Simulation summary

Q: What does GLLB-SC give for CsNiCl3-type caesium cadmium bromide (+3.6% shear deformation between [112̄0] and [11̄00])?
A: The calculated band gap is 4.92 eV.
In the lab, unstrained CsCdBr3 (P63/mmc) shows an optical gap of 4.1 eV (experimental value quoted from earlier work).

Task: estimate the HSE06@PBE result for RbAuSe (space group Cmcm).
Answer: calculated band gap 2.56 eV

Task: estimate the PBE0 result for Hg2TeS (space group P-4m2) (on the lattice of Cd2TeS).
Answer: calculated band gap 0.57 eV

Task: estimate the HSE06@PBE result for O₅SbTa (space group I4mm).
Answer: calculated band gap 3.81 eV

Task: estimate the PBEsol0 result for Al₃AsNP (space group P3m1).
Answer: calculated band gap 0.42 eV

Q: What does DFT (PBE) give for tungsten niobium silicide (WNbSi₄) (space group I4₁/amd)?
A: The calculated band gap is 0.00 eV.

Task: estimate the rSCAN result for lead antimonide (PbSb) (space group I4̄m2).
Answer: calculated band gap 0.00 eV
In experiments on PbSb (phase not stated), the band gap is 0 eV (a metal, no gap).

Task: estimate the DFT (PBE) result for hafnium titanium oxide (Hf₂TiO₆) (space group Immm) (under 2 GPa).
Answer: calculated band gap 1.71 eV

Task: estimate the r2SCAN meta-GGA result for rock-salt NaBr (space group Fm-3m) (at 1.5 GPa).
Answer: calculated band gap 5.24 eV
When NaBr (Fm-3m) at ambient pressure is measured, the band gap is 7.1 eV.

Q: What does DFT-LDA give for 4H diamond (carbon)?
A: The calculated band gap is 4.67 eV.
In the lab, C (phase not stated) shows a band gap of 5.47 eV (indirect).

Task: estimate the revPBE result for Co3Pt3Cu2 (space group R3m).
Answer: calculated band gap 0.00 eV

Q: What does PBE0 give for In2SbAs (space group P-4m2) (remark: doubtful: the run may have ended in a false, metastable or unconverged electronic or spin state)?
A: The calculated band gap is 0.00 eV.
Measurements on InAs0.50Sb0.50 (alloy, zinc blende, F-43m) find a band gap of 0.11 eV (film, 5 K, magneto-infrared transmission).

Q: What does HSE06@PBE give for cubic K2SnCl6 (space group Fm-3m)?
A: The calculated band gap is 3.73 eV.

Q: What does optB86b-vdW give for GeS₄Sb₂ (space group I4̄m2) (under 4 GPa)?
A: The calculated band gap is 0.00 eV.

Task: estimate the SCAN result for tantalum vanadium nitride (TaVN₂) (space group Amm2).
Answer: calculated band gap 0.00 eV

Q: What does DFT (PBE) give for GeO₄Si (space group Cmmm)?
A: The calculated band gap is 3.09 eV.

Q: What does PBE+D3(BJ) give for gallium(III) antimonide-I (remark: doubtful: so small a gap may close between the k-points)?
A: The calculated band gap is 0.06 eV.
Measurements on it find a band gap of 0.72 eV (sphalerite, at Γ).

Q: What does DFT-LDA give for MoS₃SeW (space group P3m1) (+1.6% (0001) biaxial strain, out-of-plane dimension fixed)?
A: The calculated band gap is 0.42 eV.

Task: estimate the r2SCAN meta-GGA result for intermetallic LaIr₃ (space group R3̄m) (under uniaxial strain of +3% in the [11̄00] direction).
Answer: calculated band gap 0.00 eV
Measurements on unstrained LaIr3 (R-3m) find a band gap of 0 eV (a metal, no gap).

Q: What does HSE06@PBE give for LiGe3P3 (space group Pmc21)?
A: The calculated band gap is 1.30 eV.

Q: What does B3LYP+D3(BJ)-ATM give for lutetium yttrium aluminum oxide (LuYAl₂O₆) (space group Imm2)?
A: The calculated band gap is 6.58 eV.

Task: estimate the HSE06@PBE result for spinel zinc gallium oxide (space group Fd3̄m) (+3% strain along [111], no Poisson relaxation).
Answer: calculated band gap 3.99 eV

Q: What does HSE06@PBE give for MgSiO₃ (magnesium metasilicate) (space group R32)?
A: The calculated band gap is 6.82 eV.
In the lab, MgSiO3 (enstatite, Pbca) shows a band gap of 8.8 eV (300 K, normal-incidence specular reflectance).

Q: What does MS2 give for B2 AgZn (+1% biaxial strain parallel to (001))?
A: The calculated band gap is 0.00 eV.
Measurements on unstrained AgZn (phase not stated) find a band gap of 0 eV (metallic, no gap).

Task: estimate the LDA (VWN) result for GeNi₄Si (space group P6̄m2).
Answer: calculated band gap 0.00 eV

Task: estimate the HSE06@PBE result for LaNaO₆SrW (space group F4̄3m).
Answer: calculated band gap 4.23 eV

Task: estimate the HSEsol result for CGeO₄ (space group C2).
Answer: calculated band gap 4.46 eV

Task: estimate the GW (G0W0 from PBEsol) result for indium aluminum oxide (InAlO₃) (space group P6₃/mmc).
Answer: calculated band gap 4.10 eV

Q: What does r2SCAN meta-GGA give for Tl₂SnCl₆ (thallium hexachlorostannate) (space group Fm3̄m) (-1.2% biaxial strain parallel to (001))?
A: The calculated band gap is 2.86 eV.

Q: What does HSE03 give for AgGeLiS₃ (space group P2₁) (+2% biaxial strain parallel to (001))?
A: The calculated band gap is 2.20 eV.

Q: What does WC give for tantalum niobium phosphide (Ta₂NbP₃) (space group P6̄)?
A: The calculated band gap is 0.00 eV.

Task: estimate the rSCAN result for Gd₂SSe₂ (space group P6̄m2).
Answer: calculated band gap 0.85 eV